Calculated properties

## BaZnO (Cmcm)
DFT (r2SCAN) results
theoretical density: 6.29 g/cm3
energy relative to competing phases: 40 meV atom⁻¹
cohesive energy per atom: 3.94 eV per atom
N(EF): 0.10 per eV per atom

## thallous sulfide (Tl₂S) (P3̄m1), (011̄2) facet
r2SCAN+rVV10 results
remark: perhaps lowered by a distortion
surface energy σ: 0.26 J/m^2

## Ni₃SnO₅ (P2₁/c)
r2SCAN+U+rVV10 results
largest local moment: 1.66 μ_B
spontaneous magnetization: 0.00 T
min(E_non-FM) − EFM: -94 meV per magnetic atom

## Al₃P₃N₈ (P4₃32)
hybrid DFT (HSE06) results
theoretical band gap: 4.28 eV

## KCr2OF5 (P4/mmm)
r2SCAN+U results
largest local moment: 2.30 μ_B
spontaneous magnetization: 0.00 T
min(E_non-FM) − EFM: -98 meV per magnetic atom

## Ni₂C (P3̄m1)
DFT (r2SCAN) results
remark: the magnetic order is undecided
largest local moment: 0.87 μ_B
spontaneous magnetization: 0.58 T
magnitude of the spin polarization at the Fermi level: 73 %
min(E_non-FM) − EFM: 0.0 meV per magnetic atom

## wurtzite zinc telluride
hybrid DFT (HSE06) results
theoretical band gap: 2.35 eV
expt.: ZnTe (P63mc): band gap 2.3 eV (nanostructure, micro-photoluminescence of single nanowires at room temperature)

## Sr₂Y₂Se₅ (C2/m), NM calculation
DFT (r2SCAN) results
theoretical band gap: 2.16 eV